First-principles data

compound	symmetry	system	measured	method	remark	result
BaIn₂P₂	R-3m, no. 166	-	-	HSE06	-	calculated smallest direct gap 0.636 eV
SnCN2	P63/mmc	-	-	HSE06	doubtful	calculated band gap 0.5 eV
TiGeO₄	I-4m2, no. 119	-	-	LDA+U	doubtful: it includes the strain energy of another functional's geometry	energy of mixing from TiO2 and GeO2 in the I41/amd structure 20.95 meV/atom
FeNiF₆	R-3, no. 148	-	-	LDA	-	calculated band gap 0.0 eV
Al₄SiC₄	P6₃mc, no. 186	+1.5% uniaxial strain along [11-20]	unstrained Al4SiC4 (hexagonal, P63mc): band gap = 2.4 eV (single crystal, UV-Vis-NIR transmittance)	LC-ωPBE	-	calculated band gap 6.6 eV
Cu₅Ge	R32, no. 155	-	-	HSE06	-	lowest optical phonon at the zone centre (negative if imaginary) 95.49 cm⁻¹
CdIn2SnO6	R-3	-	-	r2SCAN	-	volume 13 Å³ per atom
Ca2Rh2Zn	Immm	-	-	optB88-vdW	-	calculated band gap 0.0 eV
Au₂Cu₂SnSb	I4mm, no. 107	-2% biaxial strain in the (001) plane	-	r2SCAN-L	-	calculated band gap 0.0 eV
Hf₂PdSi₂	Immm, no. 71	-	-	r2SCAN	-	density of states within about 0.4 eV of the Fermi level 0.496 states/eV per atom
AuCu₂Zn	I-4m2, no. 119	-	-	r2SCAN	doubtful: differences from other cells or methods may come from unequal k-meshes, smearings or other settings; without LO-TO splitting	highest zone-center phonon frequency 199 cm⁻¹
CdLa₃O	Pm-3m, no. 221	+2% uniaxial strain along [110], other dimensions held	-	HSE12s	-	energy relative to the unstrained cell 3.758 meV/atom; uniaxial stress, positive in tension 2.227 GPa